Computed values

When Pt₂B (#194) is calculated with vdW-DF-cx, the volume is 12.7 Å³ per atom. We ran DFT-PBE on CeAl2 (Fd-3m) and found that its volume is 21.0 Å³ per atom. In experiments on CeAl2 (Fd-3m), the volume is 21.74 Å³/atom (diffraction). We ran BLYP on tin(IV) fluoride (SnF₄) (#139) and found that its volume is 16.9 Å³ per atom. Experiment gives it a volume of 13.01 Å³/atom (diffraction). We ran rev-vdW-DF2 on CsErZnTe3 (Cmcm) and found that its volume is 35.1 Å³ per atom. As measured, CsErZnTe3 (Cmcm) has a volume of 35.01 Å³/atom (153 K, diffraction).